First-principles data

In the lab, SiC (3C, F-43m) shows a smallest direct gap of 6.0 eV (298 K). 4H-SiC was studied in WC, where its theoretical minimum direct band gap equals 3.273 eV. Within hybrid DFT (HSE06), trigonal Sr3SSe2 (P-3m1, no. 164) (at p = 2 GPa) is found to have a theoretical minimum direct band gap of 3.677 eV. Within optB86b-vdW, monoclinic P2S3 (P21/c, no. 14) (constrained to the As2S3 lattice) is found to have a theoretical minimum direct band gap of 2.117 eV. Within revPBE0, tetragonal Ga4BAs5 (I-4m2, no. 119) (-2% [100] uniaxial strain) is found to have a theoretical minimum direct band gap of 1.765 eV, a total energy per atom referenced to zero strain of 3.767 meV/atom and a uniaxial stress σ (positive in tension) of -2.898 GPa. orthorhombic CN (Pnnm, no. 58) was studied in hybrid DFT (HSE06), where its theoretical minimum direct band gap equals 6.068 eV. tetragonal Hf2TiSiO8 (I-4m2, no. 119) was studied in rev-vdW-DF2, where its theoretical minimum direct band gap equals 3.692 eV. GeClBr (Pmn21) was studied in rVV10, where its theoretical minimum direct band gap equals 2.172 eV. Within DFT (PBEsol), orthorhombic HfGeO4 (Cmmm, no. 65) (at p = 10 GPa) is found to have a theoretical minimum direct band gap of 1.813 eV. Within HISS, tetragonal CuAgZnGeS4 (I-4, no. 82) is found to have a theoretical minimum direct band gap of 2.253 eV. orthorhombic In4GaAsP4 (Imm2, no. 44) was studied in hybrid DFT (HSE06), where its theoretical minimum direct band gap equals 1.214 eV and its hole conductivity effective mass (directional harmonic mean) equals 0.172 m_0. Within hybrid DFT (HSE06), orthorhombic Ga3AlSb4 (Amm2, no. 38) (-1.2% [001] uniaxial strain) is found to have a theoretical minimum direct band gap of 0.848 eV, a total energy per atom referenced to zero strain of 0.831 meV/atom and a uniaxial stress σ (positive in tension) of -0.757 GPa. Within HSE12, rhombohedral GaAl2BAs4 (R3m, no. 160) is found to have a theoretical minimum direct band gap of 1.113 eV and a hole conductivity effective mass (directional harmonic mean) of 0.210 m_0. In experiments on BP (F-43m), the smallest direct gap is 4.25 eV (film, photo- and electroreflectance). zinc blende BP (F-43m, no. 216) (under +4.5% shear between [110] and [001]) was studied in DFT (r2SCAN), where its theoretical minimum direct band gap equals 2.985 eV. monoclinic RbAlTe2 (C2/c, no. 15) was studied in mBEEF (remark: doubtful: it relaxed to a cell whose proportions differ from the given one's by over 8%), where its theoretical minimum direct band gap equals 3.032 eV. monoclinic Ag2Ga2S3Te (C2, no. 5) (+3% (001) biaxial strain, out-of-plane dimension fixed) was studied in DFT (r2SCAN), where its theoretical minimum direct band gap equals 1.121 eV. Within DFT (LDA), tetragonal Cs2AgCl (P4/mmm, no. 123) is found to have a theoretical minimum direct band gap of 1.512 eV.